Formula	Space group	Case	Theory	Volume [Å³ per atom]	measured
monoclinic GeSiO4	P21/c	(010) in-plane biaxial strain of -2.4%	PET-MAD-S 1.6 (machine-learned potential)	8.3	-
orthorhombic Ga2SiO5	Pnma	(010) in-plane biaxial strain of -2%	DFT (PBE)	11.4	-
orthorhombic S (elemental sulfur)	Pmma	-	DFT (PBEsol)	18.6	S (Fddd): volume = 25.32 Å³/atom (diffraction)
orthorhombic Au4PbGeP4	Amm2	-	DFT (PBE)	21.1	-
rhombohedral Ge3Si3N8	R3	-	DFT (PBEsol)	10.4	-
cubic AlGe2TaO6	Fm-3m	-	PET-OMat-S (machine-learned potential)	11.6	-
KAlZr2O6	P4/mmm	-	DFT (PBEsol)	13.3	-
Pb2SnTiO6	Pmm2	-	DFT (PBE)	14.9	-
orthorhombic RhCo3	Cmmm	-	PET-OMat-S (machine-learned potential)	11.9	-
Ti5C2N3	I4/mmm	+0.5% biaxial strain in the (110) plane	GFN1-xTB (tight binding)	9.5	-
tetradymite-type Sb2SeTe2	R-3m	(0001) in-plane biaxial strain of +1.5%	MACE-MPA-0+D3(BJ) (machine-learned potential)	30.0	unstrained Sb2SeTe2 (R-3m): volume = 30.32 Å³/atom (302 K, diffraction)
rhombohedral BaCo2AsPO8	R3	(0001) in-plane biaxial strain of -2%	PET-OMat-S (machine-learned potential)	13.0	-